{"compound": "monoclinic Ga2InBaGe", "space_group": "C2", "method": "MACE-MPA-0 (machine-learned potential)", "remark": "doubtful: it relaxed to a cell whose proportions differ from the given one's by over 8%; without LO-TO splitting", "top optical phonon [cm⁻¹]": 174}
{"compound": "Hf2TeSH2Br2", "space_group": "Pm", "method": "HSE06+D3", "calculated band gap [eV]": 2.25}
{"compound": "Cu12InGaSn2", "space_group": "P-6m2", "method": "MACE-MPA-0 (machine-learned potential)", "volume [Å³ per atom]": 14.0}
{"compound": "monoclinic ordered Ta0.25Nb0.75P", "space_group": "Cm", "system": "Zr on the Ta site (site 2 of 2), 1/4 substitution", "method": "HSE12s", "remark": "doubtful: the average over energy may be far from the value at the Fermi level itself, and can even change the other way", "density of states within about 0.4 eV of the Fermi level [states/eV per atom]": 0.227}
{"compound": "tetragonal AlInScY", "space_group": "P4mm", "system": "neutral Sc vacancy, supercell of 32 atoms", "method": "r²SCAN+SOC", "density of states within about 0.4 eV of the Fermi level [states/eV per atom]": 0.556}
{"compound": "kappa-carbide AlCo3C", "system": "neutral antisite Co on the Al sublattice, supercell of 35 atoms", "method": "optPBE-vdW", "density of states within about 0.4 eV of the Fermi level [states/eV per atom]": 0.848, "spin polarisation near the Fermi level [%]": -20.03, "net spin moment of the cell [μB]": 4.605, "largest spin moment on one atom [μB]": 2.095}
{"compound": "rhombohedral NbS2H", "space_group": "R3m", "method": "PBEsol+DMFT", "largest lasting moment of a d shell in the paramagnet [μB]": 0.000, "largest instantaneous moment of a d shell [μB]": 1.641}
{"compound": "hexagonal InCu6Ag", "space_group": "P-6m2", "method": "DFT (r2SCAN)", "lattice constant a [Å]": 5.364, "lattice constant c [Å]": 4.297}
{"compound": "trigonal ordered Cd0.875Zn0.125Se0.625Te0.375", "space_group": "P3m1", "system": "neutral antisite Te on the Cd sublattice (site 7 of 7), supercell of 48 atoms", "method": "HISS", "calculated widest gap near the Fermi level [eV]": 1.329, "calculated gap between filled and empty levels [eV]": 1.329}
{"compound": "tetragonal PbTe3", "space_group": "P4/nmm", "method": "DFT (LDA)", "density of states within about 0.4 eV of the Fermi level [states/eV per atom]": 0.471}
{"compound": "cubic FeTl2LiF6", "space_group": "Fm-3m", "system": "neutral F interstitial, supercell of 30 atoms", "method": "DFT (r2SCAN)", "remark": "doubtful: the cell isn't fully relaxed", "net spin moment of the cell [μB]": 16, "largest spin moment on one atom [μB]": 4.150}
{"compound": "monoclinic RuNa5O4", "space_group": "C2/m", "method": "DFT-PBEsol", "remark": "doubtful", "mean electron mass [electron masses]": 4.00}
{"compound": "monoclinic Cu9YCa2", "space_group": "C2/m", "system": "neutral Ca vacancy, supercell of 36 atoms", "method": "r²SCAN+SOC", "density of states within about 0.4 eV of the Fermi level [states/eV per atom]": 0.430}
{"compound": "SnSi2GeSe8", "space_group": "C2", "method": "DFT (LDA)", "remark": "doubtful", "hole mass (harmonic mean over directions) [m_e]": 0.562}
{"compound": "trigonal ordered Mg0.5Zn0.5S0.875Se0.125", "space_group": "P3m1", "method": "DFT (r2SCAN)", "lattice constant a [Å]": 3.926, "lattice constant c [Å]": 25.78}
{"compound": "rhombohedral Y8C3N", "space_group": "R-3m", "system": "Hf on the Y site (next to 2 C and 1 N), 12.5% Hf doping", "method": "hybrid DFT (HSE06)", "density of states within about 0.4 eV of the Fermi level [states/eV per atom]": 0.520}
{"compound": "tetragonal La4Ba", "space_group": "I4/mmm", "system": "(101) facet, 7.3 Å thick film", "method": "DFT (r2SCAN)", "surface energy [J/m²]": 0.68}
{"compound": "tetragonal Ga4Ti2Dy", "space_group": "I4/mmm", "system": "neutral Ti vacancy, vs. pure elements, 28 atoms/cell", "method": "PET-OMat-S (machine-learned potential)", "defect formation energy [eV]": 1.96}
{"compound": "tetragonal Au4Nb", "space_group": "I4/m", "system": "(101) facet, 10.5 Å thick film", "method": "PET-OMat-S (machine-learned potential)", "surface energy [J/m²]": 1.30}
{"compound": "tetragonal HfSiC2", "space_group": "P-4m2", "system": "B on the C site, 1/16 substitution", "method": "AK13", "net spin moment of the cell [μB]": 1, "largest spin moment on one atom [μB]": 0.380}
{"compound": "monoclinic ordered Ga0.625Al0.375P", "space_group": "Cm", "system": "neutral Ga vacancy (site 1 of 5), vs. pure elements, 32 atoms/cell", "method": "hybrid DFT (HSE06)", "remark": "doubtful: it includes the strain energy of another functional's geometry", "defect formation energy [eV]": 5.16}
{"compound": "Pd5Ni", "space_group": "R32", "system": "(10-10) surface, 8.1 Å film", "method": "vdW-DF2", "net moment [μB per atom]": 0.44}
{"compound": "hexagonal AlRuZr", "space_group": "P-62m", "system": "(10-10) facet, 14.7 Å thick film", "method": "PET-OMat-S (machine-learned potential)", "surface energy [J/m²]": 1.65}
{"compound": "monoclinic ordered Cd0.25Zn0.75S", "space_group": "Cm", "system": "neutral S vacancy (site 1 of 4), supercell of 32 atoms", "experimental value": "Cd0.25Zn0.75S (alloy, P63mc): band gap = 3.2 eV (film, optical absorption)", "method": "TASK", "calculated widest gap near the Fermi level [eV]": 2.409, "calculated gap between filled and empty levels [eV]": 2.409}
{"compound": "rhombohedral Al2Cu3Pt2", "space_group": "R3m", "system": "(11-20) facet, 4.1 Å thick film", "method": "DFT (LDA)", "density of states within about 0.2 eV of the Fermi level [states/eV per atom]": 0.661}
{"compound": "rhombohedral ordered Sc0.4In0.4Ga0.2N", "space_group": "R-3m", "system": "neutral antisite Sc on the In sublattice, vs. pure elements, 30 atoms/cell", "method": "r²SCAN+rVV10", "remark": "doubtful: it includes the strain energy of another functional's geometry", "defect formation energy [eV]": -4.40}
{"compound": "beta-cobalt aluminide", "system": "Ta on the Co site, 1/16 substitution", "method": "DFT-PBEsol", "substitution energy [eV]": 3.10}
{"compound": "orthorhombic TaCa5N4F2", "space_group": "Amm2", "system": "neutral Ca vacancy (4-fold site), vs. pure elements, 36 atoms/cell", "method": "DFT-PBEsol", "remark": "doubtful: a missing or small moment may come from starting with too little spin, or none", "defect formation energy [eV]": 0.90}
{"compound": "delta3-molybdenum mononitride", "system": "Fe on the Mo site (site 1 of 2), 1/16 substitution", "method": "hybrid DFT (HSE06)", "density of states within about 0.4 eV of the Fermi level [states/eV per atom]": 0.249, "spin polarisation near the Fermi level [%]": -6.33, "net spin moment of the cell [μB]": 1.188, "largest spin moment on one atom [μB]": 3.365}
{"compound": "tetragonal NbCs2SeCl5", "space_group": "I4mm", "system": "(100) facet, 10.9 Å thick film", "method": "HSE12", "electron affinity [eV]": 4.06}
{"compound": "LaCuHf2N4", "space_group": "Cmcm", "system": "Sr substituting for La, 1 in 6", "method": "DFT (r2SCAN)", "substitution energy [eV]": 1.80}
{"compound": "trigonal In2Sc3YN6", "space_group": "P3m1", "method": "hybrid DFT (HSE06)", "calculated widest gap near the Fermi level [eV]": 1.538, "calculated gap between filled and empty levels [eV]": 1.538}